Computed values

1. ZrNbO4 (space group P21, no. 4): SevenNet-0 (machine-learned potential) (remark: without LO-TO splitting) maximum zone-center phonon frequency (no LO-TO splitting) 576 cm-1
2. ReO3-type tungsten(VI) oxide: GW (G0W0 from LDA) computed electronic band gap 1.22 eV; vs expt.: WO3 (γ, monoclinic I): band gap 2.6 eV (298 K)
3. Ta3NbC4 (space group Pmmm, no. 47), +1.5% uniaxial strain along [001]: PBE lattice parameter along the a axis 3.152 Å, b 4.458 Å, length of lattice vector c 6.436 Å, crystallographic density D_x 12.55 g cm⁻³, mean nearest-neighbour distance 2.229 Å, d_min(Ta–first shell) 2.229 Å
4. Ti2N2O (space group Cmc21, no. 36): SevenNet-0+D3(BJ) (machine-learned potential) lowest zone-center optical phonon frequency (negative if imaginary) 128.1 cm-1
5. alpha-quartz GeO2 (space group P3221), +2% biaxial strain in the (10-10) plane: HSE06@PBE computed electronic band gap 4.97 eV; vs expt.: unstrained GeO2 (hexagonal, quartz type, P3121): band gap 6.6 eV
6. B2 CoFe: PBEsol E_form -0.04 eV per atom
7. Cu2MgSnSe4 (space group I-42m): PBEsol E_form -0.49 eV per atom
8. WCrGe2Si2 (space group Amm2, no. 38), -2% biaxial strain in the (100) plane: LDA atomic volume 12.7 Å³/atom
9. HfFe2 (space group Fd-3m, no. 227): r2SCAN magnetic moment 1.17 Bohr magnetons per atom; vs expt.: net moment 1.12 μB/atom (at 4.2 K)
10. AlGaS3 (space group C2/m): PBEsol crystallographic density D_x 3.362 g cm⁻³, mean nearest-neighbour distance 2.284 Å, lattice parameter along the a axis 15.51 Å, b 3.616 Å, length of lattice vector c 6.963 Å, β (conventional cell) 102.7 °
11. InGa3N2As2 (space group Pm, no. 6), +2.25% biaxial strain in the (001) plane: PBEsol lattice parameter along the a axis 6.207 Å, b 3.660 Å, length of lattice vector c 6.291 Å, crystallographic density D_x 5.833 g cm⁻³, mean nearest-neighbour distance 2.146 Å, d_min(Ga–first shell) 1.988 Å
12. iron(III) tantalate (space group P21/c, no. 14): PET-OMat-S (machine-learned potential) (remark: not the ground state) atomic volume 11.5 Å³/atom
13. tungsten diphosphide (space group C2/m, no. 12): SevenNet-0 (machine-learned potential) E_form -0.46 eV per atom
14. Ga3AlP3As (space group Cm), +2% biaxial strain in the (001) plane: HSE06@PBE computed smallest direct gap 1.838 eV
15. Co3NiSi8 (space group Cmmm, no. 65), -0.8% biaxial strain in the (001) plane: PET-MAD-S 1.6 (machine-learned potential) total energy per atom referenced to zero strain 1.568 meV per atom, mean biaxial stress (tension positive) -2.556 GPa
16. Cd5ZnS6 (space group P3m1): PBE atomic volume 25.5 Å³/atom